Task: estimate the HSE06 result for GeV₂O₆ (P1̄) (temperature: 300) (remark: without scattering by spins).
Answer: BTE-calculated κ_latt in the direction of easiest heat flow at room temperature (DFT-HSE06) 19.24 W/mK, direction-averaged LTC in the isotopically pure limit at room temperature (phonon BTE at the HSE06 level) 12.85 W/mK, HSE06 lattice thermal conductivity in the a direction at room temperature from the phonon BTE 18.84 W/mK, HSE06-BTE κl ∥ b at room temperature 9.08 W/mK and lattice thermal conductivity along the c axis at room temperature (BTE, HSE06) 10.60 W/mK

Q: What does HSE06+D3 give for beta-InSe (P63/mmc) (temperature: 300)?
A: The BTE-calculated κ_latt in the direction of easiest heat flow at room temperature (DFT-HSE06) is 10.00 W/mK, the direction-averaged LTC in the isotopically pure limit at room temperature (phonon BTE at the HSE06 level) is 7.50 W/mK, the 4-phonon scattering normalised by total scattering for heat-transporting modes at room temperature (phonon Boltzmann equation, HSE06 hybrid DFT) is 15.8 %, the mean free path above which phonons carry half of the heat at room temperature (Boltzmann transport, HSE06) is 65.1 nm, the HSE06 lattice thermal conductivity in the a direction at room temperature from the phonon BTE is 10.00 W/mK and the HSE06-BTE κl ∥ b at room temperature is 10.00 W/mK.
Experiment gives InSe (γ, R3m) a thermal conductivity of 8.5 W/(m K) (in the basal plane).

Q: What does HSE06 give for Cs2Mg3Te4 (Ibam) (temperature: 300)?
A: The BTE-calculated κ_latt in the direction of easiest heat flow at room temperature (DFT-HSE06) is 0.64 W/mK, the direction-averaged LTC in the isotopically pure limit at room temperature (phonon BTE at the HSE06 level) is 0.52 W/mK, the 4-phonon scattering normalised by total scattering for heat-transporting modes at room temperature (phonon Boltzmann equation, HSE06 hybrid DFT) is 18.0 %, the mean free path above which phonons carry half of the heat at room temperature (Boltzmann transport, HSE06) is 6.0 nm, the HSE06 lattice thermal conductivity in the a direction at room temperature from the phonon BTE is 0.64 W/mK and the HSE06-BTE κl ∥ b at room temperature is 0.55 W/mK.

Q: What does HSE06 give for Si3P4 (I-42m) (temperature: 300)?
A: The BTE-calculated κ_latt in the direction of easiest heat flow at room temperature (DFT-HSE06) is 38.20 W/mK, the direction-averaged LTC in the isotopically pure limit at room temperature (phonon BTE at the HSE06 level) is 35.43 W/mK, the 4-phonon scattering normalised by total scattering for heat-transporting modes at room temperature (phonon Boltzmann equation, HSE06 hybrid DFT) is 3.6 %, the mean free path above which phonons carry half of the heat at room temperature (Boltzmann transport, HSE06) is 156.2 nm, the HSE06 lattice thermal conductivity in the a direction at room temperature from the phonon BTE is 33.42 W/mK and the HSE06-BTE κl ∥ b at room temperature is 33.42 W/mK.

Q: What does HSE06+D3 give for CrSiSe3 (R-3) (temperature: 300) (remark: without scattering by spins)?
A: The BTE-calculated κ_latt in the direction of easiest heat flow at room temperature (DFT-HSE06) is 23.36 W/mK, the direction-averaged LTC in the isotopically pure limit at room temperature (phonon BTE at the HSE06 level) is 17.46 W/mK, the HSE06 lattice thermal conductivity in the a direction at room temperature from the phonon BTE is 23.36 W/mK, the HSE06-BTE κl ∥ b at room temperature is 23.36 W/mK and the lattice thermal conductivity along the c axis at room temperature (BTE, HSE06) is 3.26 W/mK.

Task: estimate the HSE06 result for kesterite Ag2ZnGeS4 (I-4) (temperature: 300).
Answer: BTE-calculated κ_latt in the direction of easiest heat flow at room temperature (DFT-HSE06) 1.16 W/mK, direction-averaged LTC in the isotopically pure limit at room temperature (phonon BTE at the HSE06 level) 1.12 W/mK, 4-phonon scattering normalised by total scattering for heat-transporting modes at room temperature (phonon Boltzmann equation, HSE06 hybrid DFT) 28.4 %, mean free path above which phonons carry half of the heat at room temperature (Boltzmann transport, HSE06) 36.1 nm, HSE06 lattice thermal conductivity in the a direction at room temperature from the phonon BTE 1.16 W/mK and HSE06-BTE κl ∥ b at room temperature 1.16 W/mK

Task: estimate the HSE06 result for MgBeGe₂As₄ (I4̄) (temperature: 300).
Answer: BTE-calculated κ_latt in the direction of easiest heat flow at room temperature (DFT-HSE06) 25.89 W/mK, direction-averaged LTC in the isotopically pure limit at room temperature (phonon BTE at the HSE06 level) 26.24 W/mK, 4-phonon scattering normalised by total scattering for heat-transporting modes at room temperature (phonon Boltzmann equation, HSE06 hybrid DFT) 8.4 %, mean free path above which phonons carry half of the heat at room temperature (Boltzmann transport, HSE06) 433.4 nm, HSE06 lattice thermal conductivity in the a direction at room temperature from the phonon BTE 25.89 W/mK and HSE06-BTE κl ∥ b at room temperature 25.89 W/mK

Q: What does HSE06 give for Cu₂ZnSnSeS₃ (Cm) (temperature: 300)?
A: The BTE-calculated κ_latt in the direction of easiest heat flow at room temperature (DFT-HSE06) is 8.66 W/mK, the direction-averaged LTC in the isotopically pure limit at room temperature (phonon BTE at the HSE06 level) is 7.45 W/mK, the 4-phonon scattering normalised by total scattering for heat-transporting modes at room temperature (phonon Boltzmann equation, HSE06 hybrid DFT) is 16.2 %, the mean free path above which phonons carry half of the heat at room temperature (Boltzmann transport, HSE06) is 231.1 nm, the HSE06 lattice thermal conductivity in the a direction at room temperature from the phonon BTE is 8.60 W/mK and the HSE06-BTE κl ∥ b at room temperature is 6.89 W/mK.

Task: estimate the HSE06 result for Cu₄MnSe₄ (I4̄2m) (temperature: 300) (remark: without scattering by electrons or spins, k-mesh untested; metallic, and in good metals electrons carry most of the heat; the lattice part leaves out scattering by electrons, so may be too high).
Answer: BTE-calculated κ_latt in the direction of easiest heat flow at room temperature (DFT-HSE06) 2.31 W/mK, direction-averaged LTC in the isotopically pure limit at room temperature (phonon BTE at the HSE06 level) 2.21 W/mK, HSE06 lattice thermal conductivity in the a direction at room temperature from the phonon BTE 2.31 W/mK, HSE06-BTE κl ∥ b at room temperature 2.31 W/mK and lattice thermal conductivity along the c axis at room temperature (BTE, HSE06) 1.99 W/mK

Q: What does HSE06 give for Be2GeSiN4 (I-4)?
A: The BTE-calculated κ_latt in the direction of easiest heat flow at room temperature (DFT-HSE06) is 112.39 W/mK.

Task: estimate the HSE06 result for chalcopyrite silver indium telluride (temperature: 300).
Answer: BTE-calculated κ_latt in the direction of easiest heat flow at room temperature (DFT-HSE06) 2.39 W/mK, direction-averaged LTC in the isotopically pure limit at room temperature (phonon BTE at the HSE06 level) 2.37 W/mK, 4-phonon scattering normalised by total scattering for heat-transporting modes at room temperature (phonon Boltzmann equation, HSE06 hybrid DFT) 24.9 %, mean free path above which phonons carry half of the heat at room temperature (Boltzmann transport, HSE06) 181.9 nm, HSE06 lattice thermal conductivity in the a direction at room temperature from the phonon BTE 2.35 W/mK and HSE06-BTE κl ∥ b at room temperature 2.35 W/mK
Experiment gives it a thermal conductivity of 1.57 W/(m K) (polycrystal, 295 K, less the electrons' part, laser flash).

Q: What does HSE06 give for LiBeAs (P4/nmm) (temperature: 300)?
A: The BTE-calculated κ_latt in the direction of easiest heat flow at room temperature (DFT-HSE06) is 10.65 W/mK, the direction-averaged LTC in the isotopically pure limit at room temperature (phonon BTE at the HSE06 level) is 8.83 W/mK, the 4-phonon scattering normalised by total scattering for heat-transporting modes at room temperature (phonon Boltzmann equation, HSE06 hybrid DFT) is 9.2 %, the mean free path above which phonons carry half of the heat at room temperature (Boltzmann transport, HSE06) is 18.9 nm, the HSE06 lattice thermal conductivity in the a direction at room temperature from the phonon BTE is 10.65 W/mK and the HSE06-BTE κl ∥ b at room temperature is 10.65 W/mK.